Computed values

* ZnO: SevenNet-0 (machine-learned potential) elastic modulus C$_{44}$ 34.86 GPa, ν (Hill average) 0.369, aggregate compressional wave velocity V$_{P}$ 5.832 km/s, isotropic aggregate V$_{S}$ 2.655 km/s, Debye temperature from elastic constants 384.9 K; vs experiment: C44 = 42.47 GPa, Poisson's ratio = 0.353 (wurtzite, Voigt average from measured single-crystal stiffnesses), longitudinal speed of sound = 6400 m/s, or 6.4 km/s (hexagonal, point group 6mm, single crystal, extensional mode), transverse speed of sound = 2.84 km/s (293 K), Debye temperature = 416 K (wurtzite, extrapolated to 0 K)
* rhombohedral In$_{5}$NP$_{4}$ (R3m, #160): GFN1-xTB (tight binding) elastic modulus C$_{44}$ 19.93 GPa, ν (Hill average) 0.337, Vickers hardness H$_{V}$ from an empirical formula 3.636 GPa, aggregate compressional wave velocity V$_{P}$ 4.533 km/s, isotropic aggregate V$_{S}$ 2.248 km/s, Debye temperature from elastic constants 257.5 K
* trigonal FeCoNi (P3m1, #156): PET-OMat-S (machine-learned potential) elastic modulus C$_{44}$ 41.29 GPa, ν (Hill average) 0.349, aggregate compressional wave velocity V$_{P}$ 5.296 km/s, isotropic aggregate V$_{S}$ 2.552 km/s, Debye temperature from elastic constants 383.0 K; vs experiment: FeCoNi (Fm-3m): Poisson's ratio = 0.35 (polycrystal)
* trigonal MnHgSeTe (P3m1, #156): SevenNet-0 (machine-learned potential) (remark: not the ground state) elastic modulus C$_{44}$ 7.66 GPa, ν (Hill average) 0.407, aggregate compressional wave velocity V$_{P}$ 2.976 km/s, isotropic aggregate V$_{S}$ 1.178 km/s, Debye temperature from elastic constants 125.8 K
* trigonal GeSi$_{11}$ (P3m1, #156): SevenNet-l3i5 (machine-learned potential) elastic modulus C$_{44}$ 35.83 GPa
* NiBi2 (P31m): MACE-MPA-0 (machine-learned potential) elastic modulus C$_{44}$ 9.24 GPa, ν (Hill average) 0.356, aggregate compressional wave velocity V$_{P}$ 2.421 km/s, isotropic aggregate V$_{S}$ 1.145 km/s, Debye temperature from elastic constants 131.5 K
* trigonal ordered Cd$_{0.5}$Zn$_{0.5}$O (P3m1, #156): PBE elastic modulus C$_{44}$ 19.96 GPa, ν (Hill average) 0.386, aggregate compressional wave velocity V$_{P}$ 4.781 km/s, isotropic aggregate V$_{S}$ 2.059 km/s, Debye temperature from elastic constants 282.8 K
* tetragonal TaCu$_{2}$Al (P4mm, #99): PET-OMat-S (machine-learned potential) elastic modulus C$_{44}$ 107.8 GPa, ν (Hill average) 0.331, aggregate compressional wave velocity V$_{P}$ 4.730 km/s, isotropic aggregate V$_{S}$ 2.380 km/s, Debye temperature from elastic constants 328.2 K
* rhombohedral ScBiGa$_{2}$O$_{6}$ (R3, #146): SevenNet-0+D3(BJ) (machine-learned potential) elastic modulus C$_{44}$ 57.22 GPa, ν (Hill average) 0.311, aggregate compressional wave velocity V$_{P}$ 5.648 km/s, isotropic aggregate V$_{S}$ 2.959 km/s, Debye temperature from elastic constants 437.1 K
* Fe8CuNi3 (P-3m1): EAM (force field) elastic modulus C$_{44}$ 35.87 GPa, ν (Hill average) 0.368, aggregate compressional wave velocity V$_{P}$ 4.736 km/s, isotropic aggregate V$_{S}$ 2.167 km/s, Debye temperature from elastic constants 321.9 K
* tetragonal TaNbWC$_{3}$ (I4mm, #107): PET-OMat-S (machine-learned potential) elastic modulus C$_{44}$ 130.9 GPa, ν (Hill average) 0.269, aggregate compressional wave velocity V$_{P}$ 6.578 km/s, isotropic aggregate V$_{S}$ 3.700 km/s, Debye temperature from elastic constants 550.2 K
* Al: PBEsol elastic modulus C$_{44}$ 34.40 GPa; vs experiment: C44 = 28.2 GPa (fcc, single crystal)
* InN: CHGNet 0.3.0 (machine-learned potential) elastic modulus C$_{44}$ 22.55 GPa, ν (Hill average) 0.357, Vickers hardness H$_{V}$ from an empirical formula 4.482 GPa, aggregate compressional wave velocity V$_{P}$ 4.481 km/s, isotropic aggregate V$_{S}$ 2.113 km/s, Debye temperature from elastic constants 280.4 K; vs experiment: Vickers hardness = 11.2 GPa, Debye temperature = 660 K (298 K); InN (P63mc): C44 = 55 GPa (film, grazing-incidence inelastic x-ray scattering)
* rhombohedral MgZnGe$_{2}$O$_{6}$ (R3, #146): rigid-ion Morse (force field) elastic modulus C$_{44}$ 59.99 GPa, ν (Hill average) 0.295, aggregate compressional wave velocity V$_{P}$ 7.433 km/s, isotropic aggregate V$_{S}$ 4.005 km/s, Debye temperature from elastic constants 621.4 K
* tetragonal MgInCH (P4/mmm, #123): SevenNet-l3i5 (machine-learned potential) elastic modulus C$_{44}$ 33.76 GPa
* hexagonal Li$_{2}$Pt (P6/mmm, #191): PET-OMat-S (machine-learned potential) elastic modulus C$_{44}$ 18.21 GPa, ν (Hill average) 0.303, aggregate compressional wave velocity V$_{P}$ 3.565 km/s, isotropic aggregate V$_{S}$ 1.895 km/s, Debye temperature from elastic constants 264.6 K
* trigonal CoCuSnBi (P3m1, #156): PET-OMat-S (machine-learned potential) elastic modulus C$_{44}$ 45.45 GPa, ν (Hill average) 0.312, aggregate compressional wave velocity V$_{P}$ 3.622 km/s, isotropic aggregate V$_{S}$ 1.894 km/s, Debye temperature from elastic constants 235.6 K
* rhombohedral GaNbCS (R3m, #160): PET-OMat-S (machine-learned potential) elastic modulus C$_{44}$ 29.87 GPa, ν (Hill average) 0.249, aggregate compressional wave velocity V$_{P}$ 5.390 km/s, isotropic aggregate V$_{S}$ 3.115 km/s, Debye temperature from elastic constants 425.7 K
* tetragonal ordered InAs$_{0.5}$Sb$_{0.5}$ (P$\bar{4}$m2, #115): LDA elastic modulus C$_{44}$ 31.96 GPa, ν (Hill average) 0.296, Vickers hardness H$_{V}$ from an empirical formula 3.713 GPa, aggregate compressional wave velocity V$_{P}$ 3.834 km/s, isotropic aggregate V$_{S}$ 2.063 km/s, Debye temperature from elastic constants 219.1 K
* hexagonal Be (P6$_{3}$/mmc, #194): SevenNet-l3i5 (machine-learned potential) elastic modulus C$_{44}$ 66.84 GPa, ν (Hill average) 0.301, aggregate compressional wave velocity V$_{P}$ 10.74 km/s, isotropic aggregate V$_{S}$ 5.730 km/s, Debye temperature from elastic constants 955.1 K; vs experiment: C44 = 155 GPa (hexagonal, single crystal), Poisson's ratio = 0.05 (293 K), longitudinal speed of sound = 12890 m/s (293 K), transverse speed of sound = 8880 m/s, or 8.88 km/s (293 K), Debye temperature = 1031 K (hcp, 298 K, calorimetric)
* trigonal InGaAlSb$_{3}$ (P3m1, #156): PBEsol elastic modulus C$_{44}$ 22.91 GPa, ν (Hill average) 0.278, Vickers hardness H$_{V}$ from an empirical formula 3.807 GPa, aggregate compressional wave velocity V$_{P}$ 3.981 km/s, isotropic aggregate V$_{S}$ 2.206 km/s, Debye temperature from elastic constants 233.4 K
* hexagonal CrHI (P6$_{3}$/mmc, #194): SevenNet-0 (machine-learned potential) elastic modulus C$_{44}$ 13.17 GPa, ν (Hill average) 0.223, aggregate compressional wave velocity V$_{P}$ 3.563 km/s, isotropic aggregate V$_{S}$ 2.128 km/s, Debye temperature from elastic constants 253.1 K
* tetragonal ordered InP$_{0.25}$Sb$_{0.75}$ (P$\bar{4}$m2, #115): LDA elastic modulus C$_{44}$ 31.24 GPa, ν (Hill average) 0.295, Vickers hardness H$_{V}$ from an empirical formula 3.658 GPa, aggregate compressional wave velocity V$_{P}$ 3.838 km/s, isotropic aggregate V$_{S}$ 2.068 km/s, Debye temperature from elastic constants 218.0 K
* rhombohedral ordered Ge$_{0.5}$Si$_{2.5}$N$_{4}$ (R$\bar{3}$m, #166): PET-OMat-S (machine-learned potential) elastic modulus C$_{44}$ 207.1 GPa
* tetragonal Sc$_{2}$YN$_{3}$ (I4/mmm, #139): PET-MAD-S 1.6 (machine-learned potential) elastic modulus C$_{44}$ 144.7 GPa
* In3P2As (I-4m2): GFN1-xTB (tight binding) elastic modulus C$_{44}$ 26.13 GPa, ν (Hill average) 0.349, Vickers hardness H$_{V}$ from an empirical formula 3.150 GPa, aggregate compressional wave velocity V$_{P}$ 4.279 km/s, isotropic aggregate V$_{S}$ 2.058 km/s, Debye temperature from elastic constants 229.5 K
* trigonal CoCu$_{2}$Al$_{6}$ (P$\bar{3}$m1, #164): PET-OMat-S (machine-learned potential) elastic modulus C$_{44}$ 40.32 GPa, ν (Hill average) 0.321, aggregate compressional wave velocity V$_{P}$ 6.088 km/s, isotropic aggregate V$_{S}$ 3.127 km/s, Debye temperature from elastic constants 415.8 K
* tetragonal InBN$_{2}$ (P$\bar{4}$m2, #115): PET-OMat-S (machine-learned potential) elastic modulus C$_{44}$ 110.7 GPa, ν (Hill average) 0.275, aggregate compressional wave velocity V$_{P}$ 7.358 km/s, isotropic aggregate V$_{S}$ 4.097 km/s, Debye temperature from elastic constants 626.3 K
* LuFe6Ge3Si3 (P-6m2): SevenNet-l3i5 (machine-learned potential) elastic modulus C$_{44}$ 58.67 GPa
* tetragonal CaMgNF (I$\bar{4}$m2, #119): PET-MAD-S 1.6 (machine-learned potential) elastic modulus C$_{44}$ 50.12 GPa, ν (Hill average) 0.243, aggregate compressional wave velocity V$_{P}$ 7.291 km/s, isotropic aggregate V$_{S}$ 4.250 km/s, Debye temperature from elastic constants 591.6 K
* Ta3Nb3Sn2 (R32): MACE-MPA-0 (machine-learned potential) elastic modulus C$_{44}$ 70.34 GPa
* CrMnPSb (P3m1): PET-OMat-S (machine-learned potential) elastic modulus C$_{44}$ 92.22 GPa, ν (Hill average) 0.219, aggregate compressional wave velocity V$_{P}$ 4.048 km/s, isotropic aggregate V$_{S}$ 2.427 km/s, Debye temperature from elastic constants 314.4 K